Computed values

MnCoLuSi2 in #119 by PBEsol -> average volume per atom 14 A^3/atom
Cu5Ni4Co in #187, (0001) plane strained biaxially by +3% by PBE -> density of states N(E) averaged over approximately E_F ± 0.2 eV 0.939 states/eV per atom, spin polarisation near the Fermi level -26.40 %, largest on-site spin moment 1.712 Bohr magnetons
beta-K2CO3 by LDA -> computed bandgap energy 3.7 eV
tetragonal perovskite NbSrO3 in #140, at the lattice parameters of SrRuO3 by PBEsol -> computed bandgap energy 0.0 eV
CuS in #131 by PBEsol -> formation energy per atom -0.2 eV/atom [experiment: CuS (covellite, P63/mmc): formation enthalpy = -0.275 eV/atom (298.15 K)]
ordered AlSe0.25S0.75 in #187 by PET-OMat-S+D3(BJ) (machine-learned potential) -> average volume per atom 22 A^3/atom
InGaSe3 in P63/mmc by PBEsol (remark: without LO-TO splitting) -> maximum zone-center phonon frequency (no LO-TO splitting) 259 cm-1
Sc4BaSi3 in #123 by PBE -> second-order elastic constant C33 74.90 GPa, second-order elastic constant C44 39.47 GPa, Poisson's ratio (Hill) 0.240, longitudinal wave velocity of the polycrystalline aggregate 5.589 km/s, S-wave velocity of the polycrystalline material 3.268 km/s, elastic Debye temperature θ_D 374.9 K
LaNbO4 in Cmmm by r²SCAN -> computed smallest valence-to-conduction band gap at the same k-point 2.801 eV [experiment: LaNbO4 (monoclinic fergusonite, C2/c): band gap = 4.35 eV (powder, UV-vis diffuse reflectance)]
Al4PN3 in #215 by PET-OMAD-S (machine-learned potential) -> Voigt–Reuss–Hill shear modulus 72.54 GPa, aggregate Young's modulus Y (VRH) 188.7 GPa, second-order elastic constant C11 217.6 GPa, second-order elastic constant C12 127.6 GPa, second-order elastic constant C44 99.89 GPa, Poisson's ratio (Hill) 0.300
Al2CuNi in #123, (100) plane strained biaxially by +1% by PBEsol -> c-axis length 5.946 Å, crystallographic density D_x 5.920 g/cm3, ⟨d_NN⟩ 2.504 Å, shortest Cu–X distance (X in the first shell) 2.565 Å, distance from copper to the furthest atom in its first coordination sphere 2.973 Å, lattice strain perpendicular to the (100) planes -1.092 %
ordered Cd0.25Zn0.75O in #38, (001) plane strained biaxially by +1% by PBE -> average volume per atom 14 A^3/atom
rock salt BaO in #225 by GW (G0W0@PBE) -> computed smallest valence-to-conduction band gap at the same k-point 3.240 eV [experiment: smallest direct gap = 3.98 eV (NaCl type, single crystal, 2 K, direct gap at X point)]
Li2Eu3Ni6 in Im-3m by PBE+U -> formation energy per atom 0.0 eV/atom
MoCrN2 in #164, (10-10) plane strained biaxially by -0.5% by MACE-MPA-0 (machine-learned potential) -> average volume per atom 9 A^3/atom
Ti2ZrHfSi2Ge2 in #6, (100) plane strained biaxially by -3% by PBE -> density of states N(E) averaged over approximately E_F ± 0.4 eV 0.407 states/eV per atom, energy relative to the unstrained structure 24.20 meV/atom, mean in-plane stress σ_∥ (positive = tensile) -7.691 GPa